When Mg3Zn3Se5Te [P3m1] is calculated with HSE06, the E_f is -1.08 eV atom⁻¹.

We ran HISS on MgCdSi2P4 [I-4] (ε_biax = -1.2% in the (001) plane) and found that its computed band gap Eg is 2.51 eV.

When RbCaSbI6 [P312] (ε_biax = -0.75% in the (0001) plane) is calculated with r2SCAN+D4, the strain energy is 0.383 meV per atom and the half-trace of the in-plane stress tensor (compression negative) is -0.160 GPa.

When NaMgSb [P4/nmm] is calculated with r2SCAN, the volume per atom is 27.4 Å³ per atom. Measurements on it find a volume of 27.57 Å³/atom (diffraction).

We ran TM on Sr2AuP [Fm-3m] and found that its electron effective mass m* is 0.16 m_0.

When TiO [P-6m2] is calculated with PBEsol+DMFT, the max. long-lived d moment (PM state) is 0.062 μ_B and the maximum equal-time d-shell moment is 1.451 μ_B.

When NbIr3 [Pm-3m] (uniaxial strain ∥ [110]: +3%) is calculated with PBEsol, the density of electronic states g(E) within roughly 0.2 eV on either side of the Fermi level is 0.414 states/eV per atom, the mean carrier speed at the Fermi energy is 5.945 10⁵ m/s, the strain energy is 21.25 meV per atom and the σ (uniaxial, tension positive) is 14.91 GPa.

When Mg2SiSeS3 [P1] is calculated with r2SCAN, the E_f is -1.19 eV atom⁻¹.

When Y2In [P6_3/mmc] is calculated with PET-OMat-S (machine-learned potential), the lowest optical-branch frequency at the BZ center (negative for an imaginary mode) is 60.44 cm-1.

When Na2PbGeSe4 [Cm] is calculated with SevenNet-l3i5 (machine-learned potential), the lowest optical-branch frequency at the BZ center (negative for an imaginary mode) is 39.54 cm-1.

We ran BEEF-vdW on Y2TeS [P6_3/mmc] (remark: without LO-TO splitting) and found that its ω_max(Γ) is 302 cm-1.

We ran PBEsol on RbClF [I4/mmm] and found that its shear modulus (VRH average) is 9.12 GPa, its Young's modulus (Voigt–Reuss–Hill average) is 24.00 GPa, its C11 is 33.56 GPa, its C12 is 15.70 GPa and its C13 is 9.99 GPa.

We ran LDA on PbSe (lead selenide) [P6_3/mmc] and found that its volume per atom is 27.8 Å³ per atom. Experiment gives PbSe (Fm-3m) a volume of 28.45 Å³/atom (120 K, diffraction).

We ran WC on TaZrSi4 [Cm] (remark: doubtful: it includes the strain energy of another functional's geometry) and found that its E_f is -0.15 eV atom⁻¹.

We ran SevenNet-0+D3(BJ) (machine-learned potential) on Ca2In4S5O3 [Cm] and found that its θD^el is 296.9 K.

When Be2Zn2Te3S [Pm] is calculated with PBEsol, the volume per atom is 22.5 Å³ per atom.

When Mo4SnGeC2 [P-6m2] is calculated with HSE06, the computed band gap Eg is 0.00 eV.

When Cs2K2AgAuSb2 [P-1] is calculated with PBEsol, the electron effective mass m* is 0.33 m_0.

We ran PBEsol on Au3CuCl4 [I-42m] (at the lattice parameters of Ag3CuCl4) and found that its lowest optical-branch frequency at the BZ center (negative for an imaginary mode) is -69.31 cm-1.

When Ga3AlN2As2 [R3m] (at the lattice parameters of Ga3AlN2P2) is calculated with LDA, the computed band gap Eg is 0.00 eV.

We ran PET-MAD-S 1.6 (machine-learned potential) on CaAuLi [Cm] and found that its volume per atom is 22.0 Å³ per atom.

When In5AlN6 [P3m1] is calculated with r2SCAN+rVV10, the volume per atom is 14.6 Å³ per atom.

When MgZr2N [R3m] is calculated with PBEsol, the θD^el is 402.6 K.

When thortveitite-type chromium(II) diphosphate is calculated with HSE06 (remark: not the ground state), the E_f is -2.27 eV atom⁻¹.

When HfSn2S4Se2 [Cm] (+2.4% biaxial strain parallel to (001), zero out-of-plane strain) is calculated with r2SCAN+rVV10, the computed band gap Eg is 0.68 eV.

When Ti2InC [R3m] is calculated with r2SCAN, the density of electronic states g(E) within roughly 0.2 eV on either side of the Fermi level is 0.295 states/eV per atom and the mean carrier speed at the Fermi energy is 4.629 10⁵ m/s.

When Ti4NbC4 [I4/m] is calculated with PBEsol, the E_f is -0.84 eV atom⁻¹.

When hcp Ru [P63/mmc] (+1.5% uniaxial strain along [11-20]) is calculated with GFN1-xTB (tight binding), the lowest optical-branch frequency at the BZ center (negative for an imaginary mode) is 153.8 cm-1.

When Ba2HgGe [Fm-3m] (at the lattice parameters of Sr2HgGe) is calculated with r2SCAN, the computed band gap Eg is 0.00 eV.

When TaRuCu [I4mm] is calculated with r2SCAN, the volume per atom is 14.5 Å³ per atom.

We ran r2SCAN+rVV10 on WTiMo2Te8 [Pmm2] and found that its lowest optical-branch frequency at the BZ center (negative for an imaginary mode) is -56.50 cm-1.

When Pb2BiNbO6 [P4/mmm] is calculated with r2SCAN+rVV10, the volume per atom is 15.0 Å³ per atom.